crystal	symmetry	system	method	remark	result	experiment
rhombohedral LaYAlGaO6	R3, no. 146	-	DFT-PBE	-	volume 11.4 Å³/atom	-
tetragonal MnCo4Ni3	P-4m2, no. 115	(100) biaxial strain, ε∥ = +1.6%, ε⊥ = 0	DFT-PBEsol	-	mean nearest-neighbour (NN) spacing 2.456 angstrom; min. Co–1NN distance 2.440 angstrom; longest Co–neighbour distance in the first coordination sphere 2.543 angstrom	-
Bi2Te3	-	nanosheet	DFT-PBEsol	-	electron affinity (EA) 4.46 eV	-
rhombohedral Li3Al2	R-3m, no. 166	-	DFT-PBEsol	-	DOS within ~0.2 eV of EF 0.195 states/eV per atom	-
tetragonal Pb2TiSnO6	P4/mmm, no. 123	-	DFT-PBE	doubtful	hole effective mass mh* harmonically averaged over directions 0.500 m₀	-
MgSiN2	R-3m	-	HSE06@PBE	-	computed minimum vertical band gap 6.657 eV	MgSiN2 (Pna21): smallest direct gap = 6.35 eV (film, optical transmittance)
ZrSe2	-	nanosheet, +2.4% uniaxial strain along the shortest lattice vector, other dimensions fixed	PBE0@PBE	-	IP 6.33 eV	-
L12 LaPd3	-	-	DFT-PBE	-	density 10.05 g/cm³; mean nearest-neighbour (NN) spacing 2.991 angstrom; cell parameter a 4.230 angstrom; average distance from the La site to its 12 nearest neighbors 2.991 angstrom	a = 4.225 Å (diffraction)
orthorhombic In3GaPSb3	Pmm2, no. 25	under biaxial strain of +1.5% in the (001) plane	r²SCAN+D3(BJ)-ATM	-	volume 31.1 Å³/atom	-
Sr2NiB6O12	R-3	-	DFT (r2SCAN)	-	max. atomic spin moment ms 1.720 Bohr magnetons	-
trigonal BaGaGeH	P3m1, no. 156	-	DFT (r2SCAN)	-	VRH shear modulus G 38.84 GPa; Young's modulus E in the Hill approximation 92.19 GPa; C11 121.8 GPa; C12 23.79 GPa; C13 24.12 GPa	-
cubic Mg3CdO4	Pm-3m, no. 221	under biaxial strain of +1% in the (110) plane	DFT-PBEsol	-	E(ε) − E(0) 1.856 meV per atom; average in-plane stress (tensile positive) 3.028 GPa	-
AuBr	-	nanosheet, in-plane εxx = εyy = -1%	DFT (r2SCAN)	-	electron affinity (EA) 3.20 eV	-
orthorhombic Cd4SSe2Te	Pmm2, no. 25	uniaxial strain ε = +2% along [010]	revPBE	-	computed minimum vertical band gap 0.620 eV	-
trigonal InGa3Se4	P3m1, no. 156	under biaxial strain of -1.5% in the (0001) plane	PBE+D3(BJ)	-	cell parameter a 3.775 angstrom; c-axis lattice parameter 16.21 angstrom; density 5.311 g/cm³; mean nearest-neighbour (NN) spacing 2.502 angstrom; min. Ga–1NN distance 2.444 angstrom; longest Ga–neighbour distance in the first coordination sphere 2.616 angstrom	-
tetragonal SrBaH4	P4/mmm, no. 123	-	DFT-PBE	-	density 3.337 g/cm³; mean nearest-neighbour (NN) spacing 2.612 angstrom; cell parameter a 4.303 angstrom; c-axis lattice parameter 6.152 angstrom; average distance from the Ba site to its 8 nearest neighbors 2.696 angstrom	-
hexagonal ZrNi2Sb	P63/mmc, no. 194	-	SevenNet-0 (machine-learned potential)	-	volume 16.1 Å³/atom	-
orthorhombic InGaAl2P3As	Pmm2, no. 25	-	DFT (LDA)	-	computed energy gap 1.33 eV	-
tetragonal PbZrO2Se	P4/mmm, no. 123	pressurized to 20 GPa	DFT-PBE	doubtful: the cells may differ in a second way, such as a distortion that only some of them made, so their differences needn't come from the stated change	relative change in volume ΔV/V0 -14.66 %	-
cubic Cs2FeCdGe6N6	Fm-3m, no. 225	-	hybrid DFT (HSE06)	-	computed minimum vertical band gap 2.954 eV	-
L21 TiFe2Sn	-	under biaxial strain of -0.8% in the (001) plane	DFT (r2SCAN)	-	lowest Γ-point phonon frequency excluding acoustic modes (imaginary reported as negative) 237.6 cm⁻¹	-
monoclinic MgZnO2	Cm, no. 8	under biaxial strain of +1.5% in the (001) plane	DFT-PBEsol	-	computed minimum vertical band gap 1.796 eV	MgZnO2 (alloy, P63mc): band gap = 4.5 eV (film)
BaSrIrO4	I4mm	-	SevenNet-l3i5 (machine-learned potential)	without LO-TO splitting	highest Γ-point phonon frequency 583 cm⁻¹	-
trigonal MgGeN2	P3m1, no. 156	under biaxial strain of -1% in the (0001) plane	DFT-PBE	-	computed energy gap 0.37 eV	MgGeN2 (Pna21): band gap = 4.28 eV (film, optical transmittance)
hexagonal GdYN2	P-6m2, no. 187	-	PET-OMat-S (machine-learned potential)	-	C44 82.28 GPa	-
trigonal B2NP	P3m1, no. 156	under biaxial strain of -1% in the (11-20) plane	GFN1-xTB (tight binding)	without LO-TO splitting	highest Γ-point phonon frequency 965 cm⁻¹	-
TiSiC2	P3m1	P3m1 order with 38% unlike pairs	MACE-MPA-0 (machine-learned potential)	-	isotropic aggregate VS 4.170 km/s; Debye temperature from elastic constants 610.5 K	-
tetragonal Sr2TiNbO6	P4/mmm, no. 123	(001) biaxial strain, ε∥ = -3%, ε⊥ = 0	DFT-PBE	-	DOS within ~0.2 eV of EF 0.185 states/eV per atom; E(ε) − E(0) 34.52 meV per atom; average in-plane stress (tensile positive) -15.38 GPa	-
trigonal MgZnSe2	P3m1, no. 156	uniaxial strain ε = +1.5% along [11-20]	DFT-PBE	-	computed minimum vertical band gap 1.494 eV	-
orthorhombic Sn2CSi5	Cmm2, no. 35	-	DFT (r2SCAN)	-	longest Sn–neighbour distance in the first coordination sphere 2.544 angstrom	-
hexagonal Pd2CuBi	P-6m2, no. 187	-	PET-MAD-S 1.6 (machine-learned potential)	-	lowest Γ-point phonon frequency excluding acoustic modes (imaginary reported as negative) 111.5 cm⁻¹	-
tetragonal MgHfOs2C4	P4mm, no. 99	-	PET-OMAD-S (machine-learned potential)	-	volume 11.8 Å³/atom	-